Simulation summary

| formula | symmetry | functional | remark | result | measured |
|---|---|---|---|---|---|
| SrAl2O4 (strontium monoaluminate) | P21, #4 | PBE+D3 | - | length of lattice vector a 5.182 angstrom; b-axis lattice constant 8.825 angstrom; lattice parameter c 8.440 angstrom; lattice angle β 93.57 ° | a = 8.444, b = 8.822, c = 5.16 Å (298 K, powder diffraction, on the paper's own axes) |
| cubic Laves phase YIr2 | - | HSE06+D3 | - | length of lattice vector a 7.422 angstrom | a = 7.518 Å (C15) |
| CsSnI3 | Pnma | rev-vdW-DF2 | it relaxed far from the starting structure | length of lattice vector a 8.926 angstrom; b-axis lattice constant 12.372 angstrom; lattice parameter c 8.291 angstrom | a = 10.35, b = 4.763, c = 17.684 Å (300 K, X-ray diffraction, on the paper's own axes) |
| CrF3 (chromic fluoride) | R-3c, #167 | DFT (PBE) | - | length of lattice vector a 5.115 angstrom; lattice parameter c 13.301 angstrom | a = 4.98, c = 13.22 Å (trigonal) |
| cubic cobalt diselenide | - | RPBE | - | length of lattice vector a 5.914 angstrom | a = 5.87 Å (trogtalite) |
| NaB3O5 | P21/c | RPBE | - | length of lattice vector a 9.504 angstrom; b-axis lattice constant 11.179 angstrom; lattice parameter c 12.378 angstrom; lattice angle β 91.81 ° | - |
| MnB4 (manganese tetraboride) | P21/c, #14 | AM05 | - | length of lattice vector a 5.370 angstrom; b-axis lattice constant 5.332 angstrom; lattice parameter c 5.407 angstrom; lattice angle β 114.52 ° | a = 5.476, b = 5.367, c = 5.502 Å (monoclinic, Peierls-distorted, single crystal, 300 K, P21/c setting, single-crystal X-ray diffraction, on the paper's own axes) |
| BaSO4 | Pnma | optB86b-vdW | - | length of lattice vector a 8.873 angstrom; b-axis lattice constant 5.437 angstrom; lattice parameter c 7.154 angstrom | a = 8.884, b = 5.458, c = 7.153 Å (diffraction, on the paper's own axes) |
| Hg3AsS4Cl | P63mc, #186 | HSE06 hybrid DFT | - | length of lattice vector a 7.504 angstrom; lattice parameter c 9.568 angstrom | a = 7.451, c = 9.003 Å (hexagonal) |
| pyrite-type osmium(IV) sulfide | - | r2SCAN+D4 | - | length of lattice vector a 5.624 angstrom | a = 5.62 Å (erlichmanite, approximate value) |
| La2ZrS5 | Pnma, #62 | r2SCAN meta-GGA | - | length of lattice vector a 11.592 angstrom; b-axis lattice constant 8.222 angstrom; lattice parameter c 7.444 angstrom | a = 11.478, b = 8.201, c = 7.38 Å (100 K, diffraction, on the paper's own axes) |
| filled skutterudite CaFe4Sb12 | - | MS2 | - | length of lattice vector a 9.125 angstrom | a = 9.162 Å (filled skutterudite) |
| MnSn2 (manganese distannide) | I4/mcm, #140 | DFT (PBE) | - | length of lattice vector a 6.671 angstrom; lattice parameter c 5.428 angstrom | a = 6.659, c = 5.447 Å (C16) |
| AlOCl (aluminum chloride oxide) | Pmmn, #59 | vdW-DF3-opt2 | - | length of lattice vector a 3.156 angstrom; b-axis lattice constant 3.632 angstrom; lattice parameter c 7.766 angstrom | a = 3.61, b = 3.62, c = 7.67 Å (diffraction, on the paper's own axes) |
| Gd(NO3)(OH)2 | P21, #4 | revPBE | it relaxed far from the starting structure | length of lattice vector a 6.615 angstrom; b-axis lattice constant 3.816 angstrom; lattice parameter c 8.299 angstrom; lattice angle β 94.85 ° | - |
| NaAsSe2 | Pbca, #61 | r2SCAN meta-GGA | - | length of lattice vector a 5.868 angstrom; b-axis lattice constant 24.379 angstrom; lattice parameter c 11.962 angstrom | a = 5.83, b = 24.27, c = 11.82 Å (diffraction, on the paper's own axes) |
| wolframite InTaO4 | P2/c | revTPSS | - | length of lattice vector a 4.866 angstrom; b-axis lattice constant 5.817 angstrom; lattice parameter c 5.178 angstrom; lattice angle β 91.34 ° | a = 4.829, b = 5.779, c = 5.159 Å (powder XRD, on the paper's own axes) |
| ReB4 (rhenium tetraboride) | P63/mmc, #194 | vdW-DF-cx | - | length of lattice vector a 2.928 angstrom; lattice parameter c 10.825 angstrom | a = 2.93, c = 10.815 Å (hexagonal, puckered boron layers linked by B2 dumbbells, 300 K, synchrotron powder XRD) |
| URu2Si2 | I4/mmm | r2SCAN0 | - | length of lattice vector a 4.159 angstrom; lattice parameter c 9.528 angstrom | a = 4.12, c = 9.5 Å (tetragonal) |
| Tl3VS4 | I-43m | vdW-DF2 | - | length of lattice vector a 7.889 angstrom | a = 7.497 Å (cubic) |
| Bi3FeMo2O12 (bismuth iron molybdate) | C2/c, #15 | BLYP | - | length of lattice vector a 17.297 angstrom; b-axis lattice constant 12.124 angstrom; lattice parameter c 5.412 angstrom; lattice angle β 107.67 ° | - |
| Be2C (diberyllium carbide) | Fm-3m, #225 | vdW-DF2 | - | length of lattice vector a 4.346 angstrom | a = 4.342 Å (fluorite type) |
| rock-salt rubidium chloride | - | DFT (PBEsol) | - | length of lattice vector a 6.543 angstrom | a = 6.57 Å (NaCl structure) |
| Ta4AlC3 | P63/mmc | r2SCAN0 | - | length of lattice vector a 3.114 angstrom; lattice parameter c 24.051 angstrom | a = 3.09, c = 23.7 Å (β) |